Computed values

Formula  Space group  Case  Theory  Volume per atom [Å^3/atom]  experiment
ordered Mg0.25Hg0.75S  R3m  -  SevenNet-0 (machine-learned potential)  26.0  -
TaRhCoZn  F-43m  -  PET-OMat-S (machine-learned potential)  14.1  -
δ-tungsten mononitride  P-6m2  -  r²SCAN-L  10.4  volume 10.23 Å³/atom (diffraction)
GaPtZr4  I422  -  PET-OMAD-S (machine-learned potential)  19.6  -
Se8Sn3V  P-3m1  -  rev-vdW-DF2  24.5  -
Al8Cu3IrRu4  Amm2  -  PET-OMat-S (machine-learned potential)  13.5  -
CO2  Pbcn  at 3 GPa  DFT-LDA  10.8  CO2 (Pa-3) at ambient pressure: volume 14.82 Å³/atom (150 K, diffraction)
Al2GaN5Sc2  R-3m  -  PBEsol0  9.5  -
CrInPt2  P4/mmm  -2.4% biaxial strain in the (001) plane  r2SCAN meta-GGA  15.9  -
CrO4Zn2  C2/c  -  r2SCAN meta-GGA  14.2  -
Al5PAs2Sb2  I-4m2  -  DFT (PBEsol)  24.8  -
Ti2Rh2CoCuAl2  P-4m2  -  DFT-LDA  13.0  -
NbRh8  I4/mmm  -  DFT (PBEsol)  13.9  -
TaMnRh2  P4/mmm  -  DFT (PBEsol)  14.4  -
ordered Sn0.5Si0.5N  P-6m2  -  r²SCAN+D3(BJ)  14.1  -
Co2Ge2La  I4/mmm  -  DFT (PBEsol)  16.5  -
C12H12O4  C2/m  at 4.5 GPa  rVV10  7.3  C12H12O4 (C2/m) at ambient pressure: volume 9.20 Å³/atom (293 K, diffraction)
Ge4Ni2VZr  P4mm  -  BEEF-vdW  15.3  -
AgCr4HgSe8  F-43m  spins parallel  DFT-LDA  20.6  -
HfNbLiCuSn4  Pmm2  -  PET-OMat-S (machine-learned potential)  19.8  -
BIn2LaMn2  P4/mmm  -  PET-OMat-S (machine-learned potential)  18.4  -
Pd3Ti2V4  Fmm2  -  r2SCAN meta-GGA  14.6  -
Pt7W  Fm-3m  -  r2SCAN meta-GGA  15.3  -
PrVO3  Pm-3m  -  SevenNet-l3i5 (machine-learned potential)  12.2  volume 11.77 Å³/atom (diffraction)
Al2AuPd6  Fmmm  -  HSE12  14.9  -
Nb2Co2GeSi  Pmc21  at 4 GPa  DFT (PBEsol)  13.2  -
As2In4NP  P-4m2  -  MACE-MPA-0 (machine-learned potential)  24.9  -
TiOF2  P4/mmm  -  AM05  14.0  -
NiOs2PdSn4Ta4  I-4  -  HSE06 hybrid DFT  19.3  -
AuPd4  I4/mmm  -  PET-OMat-S (machine-learned potential)  15.8  -
HfN2Nb2V  Amm2  -  r2SCAN meta-GGA  13.3  -
GaBSi4Sb2  I-4  -  PET-MAD-S 1.6 (machine-learned potential)  21.2  -